First-principles data

crystal & symmetry & observed & functional & volume per atom [Å^3/atom] \\
\hline
tetragonal InRuTi$_2$ & No. 123 & - & r2SCAN & 17 \\
Hf2IrB2 & P4/mbm & - & r2SCAN & 13 \\
cubic InNiNb & No. 216 & - & r2SCAN & 18 \\
NiZn2 & Cmcm & - & r2SCAN & 12 \\
rhombohedral MgI$_2$ & No. 166 & MgI2 (P-3m1): volume = 34.18 Å³/atom (150 K, diffraction) & r2SCAN+rVV10 & 34 \\
monoclinic Bi$_4$Rh$_2$Ca$_3$ & No. 12 & - & r2SCAN+rVV10 & 26 \\
Tl4Au6S5 & P31m & - & r2SCAN+rVV10 & 26 \\
tetragonal Al$_5$PdFe$_4$ & No. 123 & - & r2SCAN & 13 \\
triclinic Sn$_2$LaTlCl$_8$ & No. 2 & - & r2SCAN+rVV10 & 31 \\
rhombohedral Bi$_2$BaNa$_2$Rb$_2$ & No. 166 & - & r2SCAN+rVV10 & 39 \\
tetragonal ZrMg$_{14}$Ca & No. 123 & - & r2SCAN & 23 \\
rhombohedral Y$_8$P$_3$NS$_4$ & No. 166 & - & r2SCAN & 21 \\
tetragonal MnCoN$_2$ & No. 122 & - & r2SCAN & 10 \\
orthorhombic AlPt$_2$Mg$_2$ & No. 71 & - & r2SCAN & 17 \\
rhombohedral Ce$_3$Li$_4$Se$_8$ & No. 166 & - & r2SCAN+rVV10 & 26 \\
cubic SnPtZr$_6$ & No. 200 & - & r2SCAN & 21 \\